Dy(HCO2)3 in R3m, No. 160 by HSE06 (remark: 4f levels left out) → calculated Eg (direct) 5.86 eV
C5H9N2O8Tb in C2221, No. 20 by r2SCAN+rVV10 (remark: 4f levels left out) → calculated Eg (direct) 5.12 eV
Ca2YMoO6 in P21/c by r2SCAN+U → calculated Eg (direct) 1.15 eV
SrPbAc2O6 in R3 by r²SCAN → calculated Eg (direct) 2.96 eV, calculated Eg^SOC 2.53 eV
ScPSe2S2 in P-1, No. 2 by HSE06 → calculated Eg (direct) 2.22 eV, calculated Eg^SOC 2.07 eV
Li3Cr2VO6 in C2/m, No. 12 by HSE06 → calculated Eg (direct) 3.16 eV
Na2Cd2TeO6 in C2/m by HSE06 → calculated Eg (direct) 3.23 eV, calculated Eg^SOC 3.14 eV, calculated minimum direct band gap with spin-orbit coupling 3.23 eV
C8H8O5 in P-1, No. 2 by HSE06 → calculated Eg (direct) 4.68 eV, calculated Eg^SOC 4.68 eV
cubic RbNiF3 by HSE06 → calculated Eg (direct) 6.15 eV
CsAgBaBr4 in P21/m, No. 11 by HSE06 → calculated Eg (direct) 4.20 eV, calculated Eg^SOC 4.12 eV
ordered Cd0.75Zn0.25Se in P-43m, No. 215 by HSE06 → calculated Eg (direct) 1.70 eV, calculated Eg^SOC 1.56 eV, calculated minimum direct band gap with spin-orbit coupling 1.56 eV
AgFeGe2O6 in C2/c, No. 15 by HSE06 → calculated Eg (direct) 3.52 eV
LiMgPtO4 in Imma by HSE06 → calculated Eg (direct) 0.68 eV
BaAc2MnS5 in I4/mcm, No. 140 by HSE06 → calculated Eg (direct) 2.79 eV, calculated Eg^SOC 2.57 eV
double perovskite Cs2AgInBr6 in Fm-3m, No. 225 by HSE06 → calculated Eg (direct) 1.28 eV, calculated Eg^SOC 1.26 eV [measured: optical gap = 2.36 eV (powder, diffuse reflectance)]
Cr2O5 in P212121, No. 19 by HSE06 → calculated Eg (direct) 1.93 eV
MgGaRhO4 in P4122, No. 91 by HSE06 → calculated Eg (direct) 3.14 eV, calculated Eg^SOC 3.15 eV
Li2AcPuSe4 in P2/m, No. 10 by HSE06 → calculated Eg (direct) 2.32 eV
SrSiS3 in P21/c, No. 14 by HSE06 → calculated Eg (direct) 4.30 eV, calculated Eg^SOC 4.16 eV
Tl6SeS2 in P31m, No. 157 by HSE06 → calculated Eg (direct) 1.58 eV, calculated Eg^SOC 1.24 eV, calculated minimum direct band gap with spin-orbit coupling 1.39 eV
C12H9ClMnN8 in P-1, No. 2 by HSE06 → calculated Eg (direct) 1.83 eV
CsSmS2 in R-3m, No. 166 by GW (G₀W₀@r2SCAN) (remark: 4f levels left out) → calculated Eg (direct) 4.28 eV, spectral weight of the quasiparticle peak at the VBM 0.77, quasiparticle renormalization factor Z at the CBM 0.82
CsPdCl3 in Ibam, No. 72 by HSE06 → calculated Eg (direct) 3.07 eV, calculated Eg^SOC 3.04 eV
Cs4B9Se9 in P-1, No. 2 by r2SCAN+rVV10 → calculated Eg (direct) 2.85 eV